Ir₃Ni(110) surface (P4/mmm), 5.7 Å film
functional: DFT (PBEsol)
vacuum work function: 5.4 eV

Co₄PdAl₅(110) surface (P4/mmm), 7.9 Å film
functional: DFT (r2SCAN)
vacuum work function: 4.9 eV

KMg₃CdP₃ (Pmm2)
functional: RS-DDH
calculated Eg: 1.9 eV

Fe4RhPt (F-43m), neutral Fe-on-Rh antisite, 24-atom cell, from the pure elements
functional: hybrid DFT (HSE06)
remark: doubtful: it includes the strain energy of another functional's geometry
formation energy: 0.7 eV

Mg₁₃Ag₂ (P1̄), In on the Ag site, 1 in 6
functional: PBEsol+D3(BJ)
mean density of states in a window of roughly ±0.4 eV centred on EF: 0.368 states/eV per atom

antiperovskite Ca₃SnO (Pm3̄m)
functional: MS1
cell volume per atom: 23 Å^3/atom
measured: volume 22.59 Å³/atom (diffraction)

Sc₄Ir₇Ge₆ (Im3̄m), W on the Sc site, 1 in 8
functional: HISS
mean density of states in a window of roughly ±0.4 eV centred on EF: 0.296 states/eV per atom

WTi₂VC₄, film, in (112̄0) orientation,, about 8 Å thick, with Ta for the outermost Ti
functional: hybrid DFT (HSE06)
mean density of states in a window of roughly ±0.2 eV centred on EF: 0.284 states/eV per atom

UGeO4 (I41/a), (001) surface, 8.2 Å film
functional: PBEsol+U
total magnetic moment per atom: 0.3 μ_B/atom

PdCu₄In (F4̄3m), Fe on the Cu site, 1 in 16
functional: DFT (r2SCAN)
substitutional energy: 0.8 eV

In3Ga4P2As5 (Cm)
functional: hybrid DFT (HSE06)
density: 5.144 g/cm³
average nearest-neighbor distance: 2.456 angstrom
lattice parameter along the a axis: 17.92 angstrom
lattice constant b: 4.100 angstrom
c-axis lattice parameter: 10.05 angstrom
angle β between the conventional lattice vectors a and c: 112.1 deg

cesium hexafluoroaurate(V) (R3̄m), (112̄0)-oriented surface, 12.1 Å film
functional: PBEsol+D3
electron affinity (EA): 6.7 eV

Zr₅Ge₄ (P6₃/mcm), Ta on the Zr site (7-fold site), 1 in 20
functional: hybrid DFT (HSE06)
mean density of states in a window of roughly ±0.4 eV centred on EF: 0.359 states/eV per atom

WAlO₄(010) surface (P2₁/c), 4.5 Å film
functional: DFT (PBEsol)
vacuum work function: 4.6 eV

Hf₂ZrCN₂(010) surface (Immm), 11.4 Å film
functional: optPBE-vdW
remark: doubtful: it includes the strain energy of another functional's geometry
specific surface energy: 1.8 J/m^2

KNa₂PO₃S (Cm), neutral O-site vacancy (site 2 of 2), 32-atom cell, from the pure elements
functional: MACE-MPA-0 (machine-learned potential)
formation energy: 4.8 eV

ScHfRhCo(110) surface (F4̄3m), 8.9 Å film
functional: optB86b-vdW
remark: doubtful: it includes the strain energy of another functional's geometry
specific surface energy: 1.9 J/m^2

Sb₂AsS₂ (C2/m), Ru on the S site (3-fold site), 1 in 12
functional: r2SCAN+rVV10
average bond length at the dopant site (3 nearest neighbors): 2.500 angstrom
relative change in volume per atom: -1.428 %

AuO (C2/c), neutral Au-site vacancy (next to 2 O), 32-atom cell
functional: DFT (r2SCAN)
mean density of states in a window of roughly ±0.4 eV centred on EF: 0.166 states/eV per atom

ScGeSe (P4/nmm), (100) surface, 11.0 Å film
functional: N12
remark: doubtful
mean density of states in a window of roughly ±0.2 eV centred on EF: 0.322 states/eV per atom

wakefieldite (yttrium vanadate), Br on the O site, 1 in 24
functional: DFT (PBEsol)
total magnetization of the cell: 1 Bohr magnetons

BaIrCu (C2/m), Sr on the Ba site, 1 in 12
functional: DFT (r2SCAN)
mean density of states in a window of roughly ±0.4 eV centred on EF: 0.448 states/eV per atom

CaTiN₂(100) surface (Pmmn), 7.2 Å film
functional: DFT (PBEsol)
specific surface energy: 1.3 J/m^2

W₂TiSiC₄(112̄0) surface (P3m1), 8.0 Å film
functional: DFT-LDA
remark: doubtful: it includes the strain energy of another functional's geometry
specific surface energy: 2.4 J/m^2

ZrS₂I₂ (P1̄), neutral I-site vacancy (site 2 of 2), 30-atom cell
functional: HSE06+D3(BJ)
calculated widest DOS gap near the Fermi level EF: 0.994 eV
calculated HOMO-LUMO gap: 0.928 eV
total magnetization of the cell: 1 Bohr magnetons
largest local spin magnetic moment μ_spin: 0.358 Bohr magnetons

Rb₂GeAs₂ (Ibam), neutral Rb interstitial, 30-atom cell, from the pure elements
functional: hybrid DFT (HSE06)
remark: doubtful: it includes the strain energy of another functional's geometry
formation energy: 1.3 eV

MnPd₄Pt (C2/m)
functional: PBEsol+SOC
remark: not the ground state
calculated Eg: 0.0 eV

MoNi₅(100) surface (Cmmm), 5.3 Å film
functional: vdW-DF-C09
mean density of states in a window of roughly ±0.2 eV centred on EF: 1.369 states/eV per atom

δ-Pd₂Al₃, Ge on the Al site (11-fold site), 1 in 27
functional: DFT (r2SCAN)
lattice parameter along the a axis: 4.221 angstrom
c-axis lattice parameter: 5.157 angstrom
average bond length at the dopant site (11 nearest neighbors): 2.816 angstrom
relative change in volume per atom: 0.086 %

Sr2PbGe2 (Cmmm), (100) surface, 8.1 Å film
functional: DFT (r2SCAN)
mean density of states in a window of roughly ±0.2 eV centred on EF: 0.680 states/eV per atom

In₂AlN₂As (P3m1), S on the As site, 1 in 4
functional: DFT-LDA
mean density of states in a window of roughly ±0.4 eV centred on EF: 0.075 states/eV per atom

In6NP5 (Pmm2), neutral N interstitial, 24-atom cell
functional: DFT (r2SCAN)
largest atomic shift in the host crystal: 0.634 angstrom